{"formula": "Fr3RbCuAg3", "sg": "Fmmm", "xc": "DFT-r2SCAN", "cell volume per atom [Å^3/atom]": 42.9}
{"formula": "Ba2SbSnP", "sg": "P21/m", "xc": "DFT (LDA)", "cell volume per atom [Å^3/atom]": 35.5}
{"formula": "CdHg2SeTe2", "sg": "Cmc21", "xc": "Stillinger-Weber (force field)", "cell volume per atom [Å^3/atom]": 31.7}
{"formula": "Ti3Ir2NiGa3", "sg": "P-62m", "xc": "DFT-PBEsol", "cell volume per atom [Å^3/atom]": 14.3}
{"formula": "Cu8As", "sg": "I4/mmm", "xc": "DFT-PBEsol", "cell volume per atom [Å^3/atom]": 11.8}
{"formula": "BaI4", "sg": "P-1", "xc": "DFT-PBEsol", "cell volume per atom [Å^3/atom]": 44.9}
{"formula": "La2NiPtSn", "sg": "Pm", "xc": "DFT-r2SCAN", "cell volume per atom [Å^3/atom]": 24.1}
{"formula": "Hf3ZrC2Sn2", "sg": "P3m1", "xc": "DFT-r2SCAN", "cell volume per atom [Å^3/atom]": 17.5}
{"formula": "RbLiSnF6", "sg": "P312", "xc": "DFT-PBEsol", "cell volume per atom [Å^3/atom]": 17.0}
{"formula": "KLiCu2Cl4", "sg": "I222", "xc": "DFT-PBEsol", "cell volume per atom [Å^3/atom]": 23.0}
{"formula": "Ge2Si", "sg": "P-3m1", "xc": "DFT-HSE06", "cell volume per atom [Å^3/atom]": 21.9}
{"formula": "Sr4Hf4O11", "sg": "Pmm2", "xc": "DFT-r2SCAN", "cell volume per atom [Å^3/atom]": 14.4}
{"formula": "GaAl2C", "sg": "P63/mmc", "xc": "DFT-PBEsol", "cell volume per atom [Å^3/atom]": 13.3}
{"formula": "Ta5Ru6Pt", "sg": "Immm", "xc": "MACE-MPA-0 (machine-learned potential)", "cell volume per atom [Å^3/atom]": 15.8}
{"formula": "CsCrSe2", "sg": "R3m", "xc": "r2SCANh", "cell volume per atom [Å^3/atom]": 26.4}
{"formula": "Mn2IrN", "sg": "P-6m2", "xc": "DFT-r2SCAN", "cell volume per atom [Å^3/atom]": 10.0}
{"formula": "La2AlGa", "sg": "Cmcm", "xc": "DFT-PBEsol", "cell volume per atom [Å^3/atom]": 24.7}
{"formula": "LaOH", "sg": "R-3m", "xc": "r2SCAN+D4+SOC", "cell volume per atom [Å^3/atom]": 15.6}
{"formula": "zinc-blende cadmium monosulfide", "sg": "F-43m", "xc": "PET-OMat-S (machine-learned potential)", "cell volume per atom [Å^3/atom]": 26.1, "lab value": "volume 24.81 Å³/atom (diffraction)"}
{"formula": "Mg2ZnO3", "sg": "Cmc21", "xc": "DFT-PBEsol", "cell volume per atom [Å^3/atom]": 11.9}
{"formula": "orthorhombic copper germanium selenide", "sg": "Imm2", "xc": "DFT-PBEsol", "cell volume per atom [Å^3/atom]": 21.3, "lab value": "Cu2GeSe3 (Cc): volume 21.48 Å³/atom (293 K, diffraction)"}
{"formula": "Ta8CuAuAlGa", "sg": "P422", "xc": "PET-MAD-S 1.6 (machine-learned potential)", "cell volume per atom [Å^3/atom]": 16.9}
{"formula": "Al5GaSi6P6", "sg": "Cm", "xc": "BEEF-vdW", "cell volume per atom [Å^3/atom]": 20.8}
{"formula": "Ir3Si", "sg": "I4/mcm", "xc": "DFT-r2SCAN", "cell volume per atom [Å^3/atom]": 13.7}
{"formula": "Cs2NbCl4Br2", "sg": "I4/mmm", "xc": "DFT-r2SCAN", "cell volume per atom [Å^3/atom]": 32.5}
{"formula": "Bi2Sb4S4Te5", "sg": "Cm", "xc": "PET-MAD-S 1.6+D3(BJ) (machine-learned potential)", "cell volume per atom [Å^3/atom]": 29.9}
{"formula": "Sn6GaBi", "sg": "P4/mmm", "xc": "DFT-r2SCAN", "cell volume per atom [Å^3/atom]": 26.9}
{"formula": "TiNbAl3Pt3", "sg": "Pmm2", "xc": "DFT-HSE06", "cell volume per atom [Å^3/atom]": 15.4}
{"formula": "SrCoGe2", "sg": "R-3m", "xc": "DFT-r2SCAN", "cell volume per atom [Å^3/atom]": 20.1}
{"formula": "AgZnGaTe3", "sg": "P1", "xc": "DFT-r2SCAN", "cell volume per atom [Å^3/atom]": 30.0}
{"formula": "Sr3CaRh2Ag2N2", "sg": "Fmmm", "xc": "MACE-MPA-0 (machine-learned potential)", "cell volume per atom [Å^3/atom]": 22.1}
{"formula": "Ti2W2CrMoCo10", "sg": "Imm2", "xc": "DFT-PBEsol", "cell volume per atom [Å^3/atom]": 11.6}